Calculated properties

At the revPBE level, zincblende Si0.5Ge0.5 in F-43m shows a volume of 22.2 Å³ per atom.
According to SevenNet-0 (machine-learned potential), CuAu-ordered GaSb0.5As0.5 has a volume of 26.7 Å³ per atom.
At the PET-OMAD-S (machine-learned potential) level, AgAuHg2Te2I2 in Pmc21 shows a volume of 33.0 Å³ per atom.
Experiment gives CaH2 (Pnma) a volume of 11.98 Å³/atom (diffraction). According to PET-OMAD-S (machine-learned potential), cotunnite-type CaH2 in Pnma has a volume of 11.4 Å³ per atom.
According to DFT (PBEsol), Cu5Pt in P-3m1 has a volume of 12.3 Å³ per atom.
At the DFT (PBEsol) level, chalcopyrite-type SnZnSb2 shows a volume of 31.1 Å³ per atom.
According to PET-OMAD-S (machine-learned potential), ordered Ga0.6Al0.4P in R3m has a volume of 20.3 Å³ per atom.
Measurements on PtCd0.5Zn0.5 (P4/mmm) find a volume of 15.22 Å³/atom (diffraction). At the DFT (PBEsol) level, ordered PtCd0.5Zn0.5 in P4/mmm shows a volume of 15.3 Å³ per atom.
According to PET-MAD-S 1.6 (machine-learned potential), ordered Hf0.5Zr1.5CN in Cmmm has a volume of 12.5 Å³ per atom.
At the PET-OMAD-S (machine-learned potential) level, VZrSi4 in F222 shows a volume of 14.4 Å³ per atom.
At the DFT (PBE) level, PbHf2Si in Pmn21 shows a volume of 21.2 Å³ per atom.
According to SevenNet-l3i5 (machine-learned potential), ordered Ba0.5Sr0.5HfO3 in Cmmm has a volume of 14.5 Å³ per atom.
At the PET-OMat-S (machine-learned potential) level, CoPd2Ni2 in I4mm shows a volume of 12.7 Å³ per atom.
According to DFT (PBEsol), ordered Hf0.75Ti0.25O2 in Immm has a volume of 11.9 Å³ per atom.
Experimentally, PbI2 (P-3m1) has a volume of 41.79 Å³/atom (diffraction). At the PBE+D3(BJ) level, 2H-PbI2 shows a volume of 41.8 Å³ per atom.
At the PET-MAD-S 1.6 (machine-learned potential) level, CdZnTe2 in P3m1 shows a volume of 31.8 Å³ per atom.
In experiments on FeNi (P4/mmm), the volume is 11.49 Å³/atom (diffraction). According to DFT (PBEsol), FeNi in P-6m2 has a volume of 10.7 Å³ per atom.
According to PET-OMat-S (machine-learned potential), ordered Al0.75In0.25 in I4/mmm has a volume of 19.3 Å³ per atom.
At the PET-OMAD-S (machine-learned potential) level, Ba4ICl7 in Pm shows a volume of 29.7 Å³ per atom.
According to DFT (PBE), Li3PS4 in I-42m has a volume of 20.0 Å³ per atom.
At the DFT (PBEsol) level, MgZnO2 in Pmc21 shows a volume of 11.9 Å³ per atom.
According to AM05, MgCdZn6O8 in Pm has a volume of 12.5 Å³ per atom.
According to MACE-MPA-0 (machine-learned potential), ordered Ba0.5Sr0.5ZrO3 in Amm2 has a volume of 15.1 Å³ per atom.
According to DFT (PBE), ordered Rb0.25Na0.75MgF3 in Im-3m has a volume of 12.7 Å³ per atom.
At the DFT (PBEsol) level, Pt2Co3Ni3 in C2/m shows a volume of 11.8 Å³ per atom.
According to DFT (r2SCAN), GaB5Sb6 in Cm has a volume of 19.6 Å³ per atom.
According to MACE-MPA-0 (machine-learned potential), ordered Mg1.5Zn1.5Ga0.5Al1.5O6 in Cm has a volume of 11.0 Å³ per atom.
In the lab, FeNi3 (Pm-3m) shows a volume of 11.14 Å³/atom (diffraction). According to DFT (PBEsol), L12 FeNi3 in Pm-3m has a volume of 10.6 Å³ per atom.
According to DFT (PBEsol), Ga4AsN3 in P-43m has a volume of 13.8 Å³ per atom.
Measurements on ZnTe (F-43m) find a volume of 28.22 Å³/atom (diffraction). According to PBE+U, ZnTe has a volume of 29.7 Å³ per atom.
At the r2SCAN+D3(BJ) level, Sn2GeSSe5 in Cm shows a volume of 24.7 Å³ per atom.
At the DFT (PBEsol) level, CuIrRb3CsC4 in P3m1 shows a volume of 26.1 Å³ per atom.